DFT results

Q: What does r2SCAN give for Ba3PtO4 (space group I4/mmm) (under biaxial strain of +1% in the (001) plane)?
A: The lowest zone-center optical phonon frequency (negative if imaginary) is 36.53 cm-1, the orientationally averaged electronic relative permittivity εr,∞ is 4.994, the n∞ (orientational average) is 2.235 and the extraordinary minus ordinary refractive index is -0.209.

Experimentally, unstrained PtMn (P4/mmm) has a volume of 13.79 Å³/atom (diffraction).
Q: What does PBEsol give for CuAu-I-type PtMn (+0.8% [001] uniaxial strain)?
A: The cell volume per atom is 13.9 Å³ per atom.

Task: estimate the LDA+U result for Cu2SiO4 (space group I-42d) (under biaxial strain of +0.8% in the (001) plane).
Answer: net magnetic moment μ 0.29 μB per atom

Q: What does PBEsol give for Rb2HfCl6 (space group R-3)?
A: The cell volume per atom is 28.6 Å³ per atom.

Q: What does r²SCAN+rVV10 give for NbMoSe3Te (space group P3m1)?
A: The spin polarization ratio near the Fermi energy is -20.92 %.

Q: What does PBEsol give for Zr3InB4 (space group Pmmm)?
A: The intrinsic resistivity at 300 K is 27.7 μΩ cm.

Q: What does r2SCAN give for BeZn3Te4 (space group P-43m) (+1.5% biaxial strain parallel to (111), zero out-of-plane strain)?
A: The lowest zone-center optical phonon frequency (negative if imaginary) is 61.12 cm-1, the orientationally averaged electronic relative permittivity εr,∞ is 7.603, the n∞ (orientational average) is 2.757 and the extraordinary minus ordinary refractive index is -0.019.

Q: What does r²SCAN+rVV10 give for Ge2STe (space group R3m) (at 4 GPa)?
A: The lattice parameter a is 3.923 Å, the length of lattice vector c is 19.61 Å, the density is 5.811 g/cm^3, the mean NN distance is 2.656 Å, the distance from tellurium to the closest atom in its first coordination shell is 2.759 Å and the maximum distance from Te to its first-shell neighbors is 2.759 Å.